Crystal & Space group & Case & Method & Volume [Å³ per atom] & measured \\
\hline
hexagonal Hf-Au compound HfAu5 & P-62m & - & r2SCAN & 17.9 & - \\
InAl3As3Bi & P3m1 & - & BEEF-vdW & 27.6 & - \\
hexagonal Ta-Mo compound Ta4Mo3 & P6/mmm & - & SCAN+rVV10 & 17.1 & - \\
rhombohedral cadmium lead selenide Cd3PbSe4 & R3m & - & LDA & 29.6 & - \\
hexagonal rubidium lutetium oxide RbLuO2 & P6_3/mmc & - & r2SCAN & 16.2 & RbLuO2 (R-3m): volume = 15.98 Å³/atom (diffraction) \\
Mg2NiCu3 & R-3m & - & TM & 13.5 & - \\
monoclinic Sb3GaS4Te2 & Cm & - & SevenNet-0 (machine-learned potential) & 32.8 & - \\
chalcopyrite CuGaTe2 & I-42d & - & PET-OMAD-S (machine-learned potential) & 26.9 & - \\
cubic CsLiSO4 & F-43m & - & HSE06 & 17.0 & CsLiSO4 (Pnma): volume = 16.19 Å³/atom (diffraction) \\
tetragonal ordered Cd0.5Zn0.5O & I-42d & - & r2SCAN & 13.8 & - \\
chalcopyrite ZnGeP2 & - & (110) in-plane biaxial strain of +1% & r2SCAN & 20.2 & unstrained ZnGeP2 (I-42d): volume = 20.05 Å³/atom (diffraction) \\
trigonal MgZrTeO6 & P312 & - & HSE06 & 12.1 & - \\
monoclinic gallium selenide GaSe & C2/m & - & r2SCAN+rVV10 & 24.7 & GaSe (P63/mmc): volume = 24.24 Å³/atom (diffraction) \\
rhombohedral ThCdNAs & R-3m & uniaxial strain ∥ [11-20]: -0.75% & r2SCAN+rVV10 & 20.6 & - \\
Mg3ZnCd & Imm2 & at 1 GPa & HSE06 & 20.9 & - \\
cubic Ti-Sn compound Ti3Sn & Pm-3n & - & r2SCAN & 17.9 & - \\
cubic Ge3As4 & Fd-3m & - & rev-vdW-DF2 & 23.0 & - \\
tetragonal ordered KNaSe0.5Te0.5 & P4mm & - & r2SCAN & 31.8 & - \\
chalcopyrite MgGeAs2 & - & - & LDA & 23.9 & - \\
tetragonal ordered Cs0.5Na0.5MgSb0.25As0.75 & I4mm & (001) in-plane biaxial strain of -2.4% & r2SCAN & 29.8 & - \\
rhombohedral PbGe2Si3N8 & R-3m & - & PET-OMat-S+D3(BJ) (machine-learned potential) & 10.0 & - \\
SnSi3 & Pmmn & -1.5% biaxial strain in the (010) plane & B1WC & 22.4 & - \\
In2S3 & I41md & - & LDA & 28.4 & In2S3 (R-3c): volume = 21.83 Å³/atom (diffraction) \\
In2Al2PAs3 & Cm & - & PET-OMat-S+D3(BJ) (machine-learned potential) & 24.7 & - \\